Simulation summary

Crystal, Symmetry, System, Theory, Remark, Volume [Å³ per atom], expt.
GaBr2I, P63/mmc, -, PBEsol, doubtful: it relaxed to a cell whose proportions differ from the given one's by over 8%, 38.3, -
2H delafossite copper aluminum oxide, -, ε_biax = +1.5% in the (10-10) plane, r2SCAN, -, 10.1, unstrained CuAlO2 (P63/mmc): volume 9.99 Å³/atom (diffraction)
MnFe3Pd, I4mm, -, PBEsol, -, 12.2, -
Co2NiCu, "P21/m, No. 11", -, EAM (force field), -, 11.2, -
H2HgF4, "C2/m, No. 12", -, r2SCAN+D3(BJ), -, 11.1, -
Al3B3N4As2, "Amm2, No. 38", -, rev-vdW-DF2, -, 13.6, -
TaTe3Se, Ama2, -, r2SCAN, -, 28.4, -
W4Ni, "I4/m, No. 87", ε_biax = -1% in the (001) plane, MACE-MPA-0 (machine-learned potential), -, 15.0, -
As8Te3, "R-3m, No. 166", ε_biax = -4.5% in the (0001) plane, r2SCAN+D3(BJ), -, 23.8, -
W3Nb, "Cmcm, No. 63", -, r2SCAN, -, 16.4, -
IrCo5, P-62m, -, LDA, -, 10.7, -
Cu9In2Ge, "P4/mmm, No. 123", ε_biax = +2% in the (110) plane, PBEsol, -, 13.5, -
TiNbW2Al12, "Pmmm, No. 47", under uniaxial strain of +0.5% in the [100] direction, r2SCAN, -, 15.2, -
Ba6SiGeO2, "I-42m, No. 121", under uniaxial strain of +1.5% in the [110] direction, r2SCAN, -, 31.1, -
ZrTaN2, "Pmma, No. 51", -, r2SCAN, -, 11.3, -
Ti5MoFe6, "Immm, No. 71", under uniaxial strain of +3.6% in the [100] direction, EAM (force field), -, 14.2, -